{"compound": "SnTi3", "space_group": "Pm-3n, No. 223", "method": "PBEsol", "V/N [Å^3/atom]": 17}
{"compound": "Co4Ir2Ni3", "space_group": "C2/m, No. 12", "method": "PBEsol", "V/N [Å^3/atom]": 11}
{"compound": "ordered In0.5Al0.5As0.25Sb0.75", "space_group": "P-4m2, No. 115", "method": "PBEsol", "V/N [Å^3/atom]": 30}
{"compound": "mercury(II) cyanamide", "space_group": "P2_1/c, No. 14", "system": "under biaxial strain of +1.5% in the (010) plane", "expt.": "unstrained HgCN2 (P21/c): volume = 15.25 Å³/atom (diffraction)", "method": "rVV10", "V/N [Å^3/atom]": 16}
{"compound": "BiInSe4", "space_group": "P2/c, No. 13", "method": "PBEsol", "V/N [Å^3/atom]": 30}
{"compound": "AgAsCuO4", "space_group": "I-4, No. 82", "method": "r2SCAN", "V/N [Å^3/atom]": 14}
{"compound": "lanthanum bromide", "space_group": "Cmcm, No. 63", "expt.": "LaBr3 (P63/m): volume = 30.98 Å³/atom (diffraction)", "method": "rVV10", "V/N [Å^3/atom]": 31}
{"compound": "ScAuS2", "space_group": "P3m1", "method": "PBEsol", "V/N [Å^3/atom]": 20}
{"compound": "Cu2KRbTe4Zr", "space_group": "P2, No. 3", "method": "SevenNet-l3i5 (machine-learned potential)", "V/N [Å^3/atom]": 33}
{"compound": "Ag4La3LuO4", "space_group": "I4mm, No. 107", "method": "r2SCAN", "V/N [Å^3/atom]": 20}
{"compound": "K2TeBr6", "space_group": "I4/m", "expt.": "K2TeBr6 (Fm-3m): volume = 34.47 Å³/atom (diffraction)", "method": "PET-OMat-S (machine-learned potential)", "V/N [Å^3/atom]": 37}
{"compound": "rhombohedral aluminum carbide", "space_group": "R-3m, No. 166", "expt.": "volume = 11.42 Å³/atom (diffraction)", "method": "optB88-vdW", "V/N [Å^3/atom]": 12}
{"compound": "B2 CoFe", "system": "under biaxial strain of +1.2% in the (110) plane", "expt.": "unstrained CoFe (Pm-3m): volume = 11.66 Å³/atom (diffraction)", "method": "rev-vdW-DF2", "V/N [Å^3/atom]": 11}
{"compound": "NbTaW", "space_group": "Imma, No. 74", "method": "PBEsol", "V/N [Å^3/atom]": 18}
{"compound": "Al3CoTa2", "space_group": "R-3m, No. 166", "system": "5 GPa", "method": "PBEsol", "V/N [Å^3/atom]": 14}
{"compound": "FeO6Sr2Y", "space_group": "Fm-3m, No. 225", "method": "MACE-MPA-0 (machine-learned potential)", "remark": "not the ground state", "V/N [Å^3/atom]": 14}